First-principles data

Crystal	Space group	Case	Theory	Remark	Result	measured
monoclinic Al₃InO₆	Cm	under biaxial strain of +1.6% in the (001) plane, other dimensions fixed	PBEsol	-	strain energy 3.883 meV/atom; mean in-plane stress σ_∥ (positive = tensile) 4.133 GPa	-
tetragonal Hf₂CaSrO₆	P4/mmm	-	revTPSS	doubtful: it includes the strain energy of another functional's geometry	enthalpy of formation -3.33 eV atom⁻¹	-
cubic Mg₄GeSiO₈	F4̄3m	-	PBE0+D3(BJ)-ATM	-	theoretical min. direct gap 6.691 eV	-
PrCr4Al8	I4/mmm	-	PBE	-	enthalpy of formation -0.19 eV atom⁻¹	-
SnGeS3Se	Ima2	-1.5% biaxial strain in the (001) plane	PW91	-	theoretical band gap E_g 0.16 eV	-
tetragonal SnTiPb₂O₆	P4/mmm	-	mBJ	-	electron band mass 0.36 mₑ	-
monoclinic Co₂FeS₄	C2/m	-	SCAN	-	D(E) averaged from about 0.2 eV below to about 0.2 eV above E_F 0.208 states/eV per atom; spin polarisation near the Fermi level 93.05 %; largest local magnetic moment (spin contribution) 1.819 μ_B	-
fcc Pd	-	-	PBE	-	atomic volume 15.3 A^3/atom	volume 14.75 Å³/atom (diffraction)